Compound, Space group, Functional, Remark, top zone-centre optical mode [cm^-1], lab value
N-phase NaNbO3, -, DFT-r2SCAN, without LO-TO splitting, 916, -
zinc-blende InAs, F-43m, HSEsol, without LO-TO splitting, 219, "highest zone-centre phonon 217.3 cm⁻¹ (zinc blende, 300 K, Raman)"